Computed values

cubic CaTiO₃ (space group Pm3̄m, no. 221) by LDA → CBM effective mass 0.55 mₑ
trigonal TiSiO₄ (space group P3̄m1, no. 164) by PBE → CBM effective mass 1.27 mₑ
La2LuAlO6 (space group C2/m), +1.6% uniaxial strain along [001], other dimensions held by TPSS → CBM effective mass 1.05 mₑ
rhombohedral ordered Ga₁.₅Al₀.₅O₃ (space group R32, no. 155), cell parameters taken from In₃AlO₆ by PBEsol → CBM effective mass 0.15 mₑ
Ge2ZrTiO8 (space group P2) by PBE → CBM effective mass 1.67 mₑ
monoclinic ZnSiSe₃ (space group Cm, no. 8), at 1.5 GPa by rVV10 (remark: doubtful) → CBM effective mass 1.11 mₑ
orthorhombic TiWO₅ (space group Pmc2₁, no. 26), biaxially strained by +1% in the (001) plane by PBE (remark: doubtful) → CBM effective mass 1.41 mₑ
ScY2Al2N5 (space group R3m), on the lattice of ScIn2Al2N5 by PBEsol (remark: doubtful) → CBM effective mass 0.34 mₑ
tetragonal ZnO (space group P4₂/mnm, no. 136) by vdW-DF-cx → CBM effective mass 0.17 mₑ [experiment: ZnO (P63mc): electron mass 0.3 m_e]
monoclinic ZnCdIn₄Se₈ (space group C2, no. 5), under uniaxial strain of +1% in the [001] direction, other dimensions fixed by LDA → CBM effective mass 0.10 mₑ
tetragonal Li₄AsH (space group I4₁/a, no. 88) by revPBE → CBM effective mass 0.33 mₑ
CsPbFBr2 (space group P4/mmm), -2.25% uniaxial strain along [110] by PBE → CBM effective mass 0.26 mₑ
alpha-PbO2-type TiO₂ by PBEsol → CBM effective mass 1.94 mₑ [experiment: TiO2 (anatase, I41/amd): electron mass 1 m_e (single crystal)]
tetragonal SrWO₄, biaxially strained by -3% in the (001) plane by r2SCAN → CBM effective mass 3.55 mₑ
BeZnSeTe (space group P3m1), -1.5% biaxial strain in the (0001) plane by GLLB-SC → CBM effective mass 0.53 mₑ
orthorhombic BaSrSnTiO₆ (space group Pmm2, no. 25) by PBEsol → CBM effective mass 0.57 mₑ
Ge2TiZrO6 (space group P4/mmm) by LDA → CBM effective mass 0.29 mₑ
cubic Sn₃N₄ (space group I4̄3d, no. 220) by GLLB-SC → CBM effective mass 0.12 mₑ
trigonal ordered Ge₁.₅Si₁.₅N₄ (space group P31c, no. 159) by GLLB-SC → CBM effective mass 0.38 mₑ
InCl, sheet, on the lattice of InBr by LDA → CBM effective mass 0.31 mₑ
orthorhombic BeGeF₄ (space group Pnma, no. 62) by RPBE → CBM effective mass 0.99 mₑ
monoclinic ordered In₀.₂₅Al₀.₇₅N (space group Cm, no. 8), uniaxial [001] strain of -0.5% by PBE+D3(BJ) → CBM effective mass 0.25 mₑ
rhombohedral ScCl₃ (space group R3̄, no. 148) by LDA (remark: doubtful) → CBM effective mass 2.34 mₑ
PbMg2SeTe2 (space group Imm2) by PW91 (remark: doubtful) → CBM effective mass 0.35 mₑ
monoclinic SnSi₂O₆ (space group C2, no. 5), biaxially strained by -2.4% in the (001) plane by vdW-DF-cx → CBM effective mass 0.57 mₑ
hexagonal WMoS₂Se₂ (space group P6̄m2, no. 187), uniaxial [11̄00] strain of -0.5% by GFN1-xTB (tight binding) (remark: doubtful: it relaxed to a cell whose proportions differ from the given one's by over 8%) → CBM effective mass 0.83 mₑ
monoclinic GeSi₂N₄ (space group Pm, no. 6), at 3 GPa by GFN1-xTB (tight binding) → CBM effective mass 0.90 mₑ
trigonal ordered GaTe₀.₂₅Se₀.₇₅ (space group P3m1, no. 156), uniaxial [0001] strain of -0.5% by r2SCAN+D3(BJ) → CBM effective mass 0.12 mₑ
ZrSnS₄, 2D slab, uniaxially strained in-plane by -1%, normal to a shortest lattice vector by PBE → CBM effective mass 0.37 mₑ
orthorhombic ordered Sn₀.₅Ge₀.₅Se (space group Pmc2₁, no. 26) by MS2 (remark: doubtful) → CBM effective mass 0.28 mₑ
tetragonal BaCaHf₂O₆ (space group P4/mmm, no. 123) by PBEsol → CBM effective mass 0.47 mₑ
NaLiNb2O6 (space group R3), +1.5% biaxial strain in the (0001) plane by PBE (remark: doubtful: the k-points may have missed a band edge, or a crossing of bands) → CBM effective mass 1.22 mₑ